First-principles data

Q: What does DFT (r2SCAN) give for Cd2 O3 Zn1 (Cc, monoclinic)?
A: The mean atomic volume is 14.6 A^3/atom.

Task: estimate the PBE0+SOC result for Bi1 F6 Ga1 (R-3, rhombohedral) (-0.5% biaxial strain parallel to (11-20)).
Answer: mean atomic volume 16.2 A^3/atom

Q: What does hybrid DFT (HSE06) give for Ca1 Ge1 Pt1 (Imm2, orthorhombic)?
A: The density of states within about 0.2 eV of the Fermi energy is 0.303 states/eV per atom.

Task: estimate the DFT (r2SCAN) result for NbS (niobium monosulfide) (P-6m2, hexagonal) (-1% biaxial strain parallel to (10-10)).
Answer: lattice constant c 3.281 Å, calculated density 6.716 g/cc, avg. NN distance r_NN 2.511 Å, shortest S–X distance (X in the first shell) 2.511 Å, maximum first-shell bond length around sulfur 2.518 Å and strain along the (10-10) plane normal 0.843 %
When unstrained NbS (WC type, P-6m2) is measured, a = 3.32, c = 3.23 Å (S-poor, in equilibrium with Nb, X-ray powder diffraction).

Task: estimate the TASK result for Ga2SeTe2 (Cc).
Answer: hole effective mass (harmonic mean over directions) 0.540 m_e

Q: What does PET-MAD-S 1.6 (machine-learned potential) give for As2 Ba1 Pd1 (Cmcm, orthorhombic) (remark: without LO-TO splitting)?
A: The ω_max(Γ) is 190 cm-1.

Task: estimate the SevenNet-0 (machine-learned potential) result for Zr3TeSe2 (R32).
Answer: formation energy -1.05 eV/atom

Q: What does DFT (r2SCAN) give for Co1 Ni1 Si2 Zr1 (I-4m2, tetragonal) (+2% uniaxial deformation along [001], cell otherwise fixed) (remark: without LO-TO splitting)?
A: The ω_max(Γ) is 467 cm-1.

Task: estimate the r²SCANh result for ordered In0.5Ga0.5N (P3m1, trigonal) (ε_[0001] = -2%, uniaxial).
Answer: mean atomic volume 13.3 A^3/atom

Task: estimate the DFT-LDA result for Al1 Ge1 Ni1 (F-43m, cubic) (P = 16 GPa) (remark: without LO-TO splitting).
Answer: ω_max(Γ) 347 cm-1

Q: What does optB88-vdW give for Sr2PtH4 (I4/mmm)?
A: The computed lowest direct bandgap is 1.266 eV.

Q: What does DFT (PBEsol) give for Al2 Ge1 O5 (Cmcm, orthorhombic)?
A: The lowest optical phonon frequency at Γ (imaginary shown as negative) is 154.8 cm-1, the ⟨ε_∞⟩ is 3.437, the mean phonon thermal conductivity κ_ph at a temperature of 300 K is 10.39 W m-1 K-1, the isotopically pure lattice thermal conductivity κ_pure at 300 K, averaged over x, y and z is 10.46 W m-1 K-1 and the long-wavelength refractive index n_∞ averaged over polarisation directions is 1.854.

Q: What does BEEF-vdW give for Ba9 Se1 Te2 (C2/m, monoclinic)?
A: The density of states within about 0.4 eV of the Fermi energy is 1.344 states/eV per atom.

Q: What does GLLB-SC give for F14 Nb1 Sr2 Ta1 (Pm, monoclinic)?
A: The computed energy band gap is 8.32 eV.

Q: What does DFT (PBEsol) give for K1 P2 Rb1 Zn2 (P-3m1, trigonal)?
A: The electron effective mass m* is 0.14 m_e.

Q: What does AM05 give for Be2 Cd1 O4 Zn1 (P3m1, trigonal)?
A: The computed energy band gap is 0.52 eV.

Task: estimate the DFT (PBEsol) result for Al1 Cu1 O6 Sn2 (R3, rhombohedral) (P = 4 GPa).
Answer: mean atomic volume 10.7 A^3/atom

Task: estimate the DFT (PBEsol) result for Ge11Si5 (P3m1) (remark: without LO-TO splitting).
Answer: ω_max(Γ) 469 cm-1

Q: What does optB86b-vdW give for Ge2 Sb2 Ti1 Zr1 (P4mm, tetragonal)?
A: The formation energy is -0.55 eV/atom.

Task: estimate the DFT (PBEsol) result for wurtzite boron nitride (ε_[11-20] = -1.5%, uniaxial).
Answer: mean atomic volume 5.8 A^3/atom
In the lab, unstrained BN (F-43m) shows a volume of 5.91 Å³/atom (diffraction).

Q: What does LAK give for Br6 S1 Tl2 (Fm-3m, cubic)?
A: The formation energy is -0.63 eV/atom.

Q: What does HISS give for C1 Ge3 Pb1 Si3 (Amm2, orthorhombic)?
A: The computed energy band gap is 0.00 eV.

Task: estimate the DFT (r2SCAN) result for orthorhombic ZnSiN2 (Pna21) (+1% biaxial strain in the (001) plane, other dimensions held).
Answer: lowest optical phonon frequency at Γ (imaginary shown as negative) 142.8 cm-1, ⟨ε_∞⟩ 4.825 and long-wavelength refractive index n_∞ averaged over polarisation directions 2.196
Experiment gives ZnSiN2 (Pna21) a refractive index of 2.205 (film, at 676.4 nm, along c, TE max guided mode, assumed to be n_z).

Task: estimate the SCAN+rVV10 result for Mg2YN (R-3m).
Answer: formation energy -0.43 eV/atom

Q: What does PBEsol+SOC give for Fe2NiPd (Cmmm) (on the lattice of Fe2PtPd)?
A: The total magnetic moment per atom is 1.68 μB/atom.

Q: What does hybrid DFT (HSE06) give for TaAs (P-6m2)?
A: The computed energy band gap is 0.00 eV.

Task: estimate the DFT (r2SCAN) result for Cs1 F6 Rb1 S1 (P3m1, trigonal).
Answer: formation energy -2.26 eV/atom

Q: What does HSE06+D3(BJ) give for Br2 I1 Nb1 O1 (C2, monoclinic)?
A: The electron effective mass m* is 4.64 m_e.

Q: What does DFT (r2SCAN) give for Ca1 Hf2 N4 Sr1 (P4mm, tetragonal) (-0.8% biaxial strain parallel to (001))?
A: The mean atomic volume is 16.0 A^3/atom.

Task: estimate the DFT-LDA result for Au2 Cs2 Mg2 S1 Se3 (Cm, monoclinic) (remark: doubtful: it includes the strain energy of another functional's geometry).
Answer: energy of mixing ΔE_mix (reference states: CsMgAuS2 and CsMgAuSe2, both in space group Cmme) 1.467 meV per atom

Q: What does DFT (PBEsol) give for In1 La3 S6 (R3, rhombohedral)?
A: The hole effective mass (harmonic mean over directions) is 2.001 m_e, the G_VRH is 15.81 GPa, the modulus of elasticity (Hill average) is 43.60 GPa, the stiffness matrix element C11 is 98.95 GPa and the stiffness matrix element C12 is 66.83 GPa.

Q: What does DFT (r2SCAN) give for Cu2 Mg1 Rh1 (P4/mmm, tetragonal)?
A: The bulk resistivity at room temperature is 8.3 μΩ cm.